Compound & Symmetry & Case & Method & Remark & Result & experiment \\
\hline
Zr$_{6}$RhCo$_{6}$In$_{16}$ & Fm-3m & - & DFT (PBE) & - & largest local magnetic moment (spin contribution) 0.000 Bohr magnetons & - \\
TaMo$_{3}$Se$_{8}$ & P-6m2 & biaxial ε$_{∥}$ = -1.6%, (0001) plane & PBE+D3(BJ) & - & strain energy 7.439 meV atom⁻¹; mean in-plane stress σ$_{∥}$ (positive = tensile) -3.643 GPa & - \\
Se & P3121 & - & DFT (PBEsol) & - & ρ 5.465 g/cm³; mean nearest-neighbour distance 2.439 Å; unit-cell parameter a 4.027 Å; cell parameter along the c axis 5.125 Å; average of the 2 shortest interatomic distances from the Se site 2.439 Å & density 4.79 g/cm³ (α, blue, hexagonal, 293 K), a = 4.35, c = 4.95 Å (286 K) \\
tungsten(IV) selenide & - & free-standing 2D crystal & DFT (PBE) & doubtful & electron band mass 0.59 m_e & - \\
Al$_{3}$PAs$_{2}$ & Imm2 & - & GFN1-xTB (tight binding) & - & V/N 21.5 Å³/atom & - \\
CeTi$_{2}$Ga$_{2}$Sb & P4mm & - & DFT (PBEsol) & - & calculated electronic band gap 0.00 eV & - \\
Zr3Si3N8 & C2 & - & DFT (PBEsol) & doubtful & hole eff. mass (directional harmonic avg.) 1.440 m_e & - \\
NaAg$_{4}$Br$_{5}$ & C2/m & - & GFN1-xTB (tight binding) & - & softest optical mode frequency at q = 0 (negative if unstable) 31.82 cm-1 & - \\
zinc-blende boron monophosphide & F-43m & - & HSE06@PBE & - & calculated smallest direct gap 4.326 eV & BP (F-43m): smallest direct gap 4.25 eV (film, photo- and electroreflectance) \\
red copper oxide & Pn-3m & under +2.25% shear between [001] and [110] & PET-OMat-S (machine-learned potential) & without LO-TO splitting & highest-frequency Γ mode without LO–TO splitting 621 cm-1 & unstrained Cu2O (cuprite, Pn-3m): highest zone-centre phonon 605 cm⁻¹ (single crystal, infrared reflectance with Kramers-Kronig transformation) \\
Pb3ZrTi2O9 & Pm & +1.6% biaxial strain in the (010) plane & RPBE & - & calculated electronic band gap 2.26 eV & - \\
δ-CsPbI3 & Pnma & - & DFT (PBEsol) & - & relative total energy (Pm-3m phase taken as zero) -54.55 meV atom⁻¹ & - \\